Crystal	Symmetry	System	Theory	Remark	Result	lab value
CuNbO3	R-3, no. 148	-	GGA-PBE	-	V/N 11.8 Å^3/atom	CuNbO3 (C2/m): volume = 13.54 Å³/atom (diffraction)
HfVSe4	Pc, no. 7	-	MACE-MPA-0 (machine-learned potential)	-	Hill shear modulus 22.09 GPa; Young's modulus E in the Hill approximation 56.60 GPa; ν (Hill average) 0.281; polycrystalline longitudinal sound velocity 3.207 km/s; polycrystalline transverse sound velocity 1.770 km/s; Θ_D (elastic) 211.5 K	-
HfZr2NbO8	P-4m2, no. 115	ε_biax = -1.5% in the (001) plane	LDA	-	calculated band-gap energy 0.00 eV	-
bismuth selenobromide	Pnma, no. 62	+0.8% [100] uniaxial strain	HSE06@PBE	-	calculated band-gap energy 2.09 eV	unstrained BiSeBr (Pnma): optical gap = 1.54 eV (light polarised E perpendicular to c)
Hf3TiC4	Cmmm, no. 65	-	AM05	-	V/N 11.6 Å^3/atom	-
LaFeSi	P4/nmm, no. 129	-0.5% [110] uniaxial strain	GGA-PBE	-	V/N 20.3 Å^3/atom	-
Cd2ZnTe3	Cmc2_1, no. 36	ε_biax = +1% in the (010) plane	PBE0@PBE	-	calculated E_g (direct) 2.206 eV	-
In4As3Sb	Pc, no. 7	-	r²SCANh	doubtful: it includes the strain energy of another functional's geometry	E − E(I-42m ordering) 1.475 meV atom⁻¹	-
Hg2AsF	R-3m, no. 166	at 10 GPa	r²SCAN	-	density of electronic states g(E) within roughly 0.2 eV on either side of the Fermi level 0.218 states/eV per atom; average Fermi velocity 7.233 10⁵ m/s	-
Na2HCl	R-3m, no. 166	-	GGA-PBEsol	-	unit-cell edge length a 3.722 angstrom; unit-cell edge length c 18.30 angstrom; D_calc 1.870 g/cm^3; ⟨d_NN⟩ 2.588 angstrom; shortest center-to-vertex distance in the H coordination polyhedron 2.538 angstrom; maximum first-shell H–neighbour separation r_max 2.538 angstrom	-
calcite-type GaBO3	R-3c	+2% biaxial strain in the (0001) plane	GGA-PBEsol	-	out-of-plane strain normal to (0001) -1.523 %	-
NbTaC2	P4/mmm, no. 123	-	PW91	-	lowest optical phonon frequency at Γ (imaginary shown as negative) 175.9 1/cm	-